DFT results

crystal; space group; case; theory; remark; result; experiment
trigonal AgCuSn2; P-3m1, No. 164; -; PBE; -; "DOS near EF (about ±0.2 eV) 0.360 states/eV per atom; ⟨vF⟩ 10.23 10⁵ m/s"; -
B1 strontium selenide; -; external pressure of 8 GPa; PBE; -; calculated bandgap 1.88 eV; SrSe (Fm-3m) at ambient pressure: band gap = 3.81 eV (single crystal, optical spectra)
rock-salt NaBr; Fm-3m; -; GW (G₀W₀@PBE); -; calculated Eg (direct) 6.621 eV; band gap = 7.5 eV (rock-salt, approximate)
orthorhombic B3N2P; Imm2, No. 44; -; PET-OMAD-S (machine-learned potential); -; bulk modulus 265 GPa; -
tetragonal ordered AlSb0.5As0.5; P-4m2, No. 115; -; LAK; -; calculated bandgap 1.32 eV; -
fluorite-type AuGa2; -; -; PET-OMAD-S (machine-learned potential); -; "Hill shear modulus 11.70 GPa; modulus of elasticity (Hill average) 33.54 GPa; C11 92.98 GPa; C12 80.07 GPa; C44 17.41 GPa; Poisson's ratio from the Hill-averaged bulk and shear moduli 0.434"; -
trigonal BaAlGeH; P3m1, No. 156; -; PET-MAD-S 1.6 (machine-learned potential); without LO-TO splitting; highest-frequency Γ mode without LO–TO splitting 1305 cm⁻¹; highest zone-centre phonon = 1250 cm⁻¹ (powder, infrared and inelastic neutron scattering)
B2 MgAg; Pm-3m, No. 221; external pressure of 5 GPa; EAM (force field); -; V/N 18.6 Å³/atom; MgAg (Pm-3m) at ambient pressure: volume = 18.00 Å³/atom (diffraction)
MgZnSe2; P3m1; +2% biaxial strain in the (0001) plane, other dimensions held; PET-MAD-S 1.6+D3(BJ) (machine-learned potential); -; "E_strain 7.301 meV atom⁻¹; avg. in-plane stress (+ = tension) 2.322 GPa"; -
hexagonal ZnCu; P6_3/mmc, No. 194; -; rev-vdW-DF2; -; V/N 12.9 Å³/atom; ZnCu (Pm-3m): volume = 12.77 Å³/atom (diffraction)
TiAl3-type TaGa3; -; -; r2SCAN; -; "DOS near EF (about ±0.2 eV) 0.158 states/eV per atom; directionally averaged bare plasma frequency 2.454 eV; bare in-plane plasma frequency ωp,ab 2.444 eV; c-axis unscreened plasma energy 2.472 eV; orientation-averaged ρλ product 43.14 10⁻¹⁶ Ω m²; (ρλ)_ab 48.29 10⁻¹⁶ Ω m²"; -
tetragonal TiAlN; I-4m2, No. 119; -; PET-OMAD-S (machine-learned potential); -; E_form -0.93 eV/atom; -
B1 zinc oxide; -; external pressure of 6 GPa; PBEsol; -; "hole effective mass (harmonic mean over directions) 0.744 m_e; Hill shear modulus 77.33 GPa; modulus of elasticity (Hill average) 207.1 GPa; C11 306.1 GPa; C12 168.9 GPa"; "ZnO (P63mc) at ambient pressure: Young's modulus = 125 GPa (ceramic, approximate, extrapolated to zero porosity, ultrasonic velocity); ZnO (wurtzite, P63mc) at ambient pressure: hole mass = 0.59 m_e (single value), shear modulus = 44 GPa (ceramic)"
Mg2Si; Fm-3m; -; WC; -; V/N 21.1 Å³/atom; volume = 21.22 Å³/atom (diffraction)
chalcopyrite silver aluminum telluride; -; -; PBEsol; -; calculated bandgap 1.10 eV; band gap = 2.27 eV
tetragonal ordered Sc0.5Al0.5N; P-4m2, No. 115; under biaxial strain of -1% in the (001) plane; PBE; -; V/N 12.5 Å³/atom; -